With PET-MAD-S 1.6 (machine-learned potential), we obtain for GaAlAsSb (space group R3m) (+2% biaxial strain in the (10-10) plane, other dimensions held) (remark: without LO-TO splitting) a top zone-centre optical mode of 316 1/cm. Calculations on ThRh2Si2 (space group I4/mmm) (+1.2% biaxial strain in the (100) plane) with PBEsol (remark: without LO-TO splitting) yield a top zone-centre optical mode of 396 1/cm. Experimentally, unstrained ZnS (F-43m) has a highest zone-centre phonon of 276.9 cm⁻¹ (inelastic neutron scattering at room temperature). Calculations on sphalerite (zinc(II) sulfide) (+1% uniaxial strain along [110], other dimensions held) with PBE (remark: without LO-TO splitting) yield a top zone-centre optical mode of 258 1/cm. Measurements on BaTiO3 (P4mm) find a highest zone-centre phonon of 515 cm⁻¹ (single crystal, Raman). Calculations on hexagonal BaTiO3 (space group P63/mmc) with PBE (remark: without LO-TO splitting) yield a top zone-centre optical mode of 741 1/cm. With PET-OMat-S+D3(BJ) (machine-learned potential), we obtain for magnesium germanium nitride (MgGeN₂) (space group P3m1) (remark: without LO-TO splitting) a top zone-centre optical mode of 804 1/cm. Calculations on AlH3 (space group R-3c) (-2.4% biaxial strain in the (0001) plane) with r²SCAN (remark: without LO-TO splitting) yield a top zone-centre optical mode of 2071 1/cm. As measured, RbI (Fm-3m) has a highest zone-centre phonon of 76 cm⁻¹ (film, far-infrared transmission). With PBEsol, we obtain for CsCl-type RbI (space group Pm-3m) (+1% biaxial strain in the (001) plane) (remark: without LO-TO splitting) a top zone-centre optical mode of 60 1/cm. Calculations on Ca3PbF8 (space group Pm-3m) with PBEsol+D3 (remark: without LO-TO splitting) yield a top zone-centre optical mode of 399 1/cm. Calculations on CdSnSSe (space group P4/mmm) with PBE (remark: without LO-TO splitting) yield a top zone-centre optical mode of 146 1/cm. Calculations on In₅NAs₄ (space group I4̄m2) with GFN1-xTB (tight binding) (remark: without LO-TO splitting) yield a top zone-centre optical mode of 366 1/cm. Calculations on RbLiClBr (space group R3m) with SevenNet-l3i5+D3(BJ) (machine-learned potential) (remark: without LO-TO splitting) yield a top zone-centre optical mode of 275 1/cm. Calculations on NbHfO₄ (space group Cmmm) (on the lattice of NbTiO4) with MACE-MPA-0 (machine-learned potential) (remark: without LO-TO splitting) yield a top zone-centre optical mode of 768 1/cm.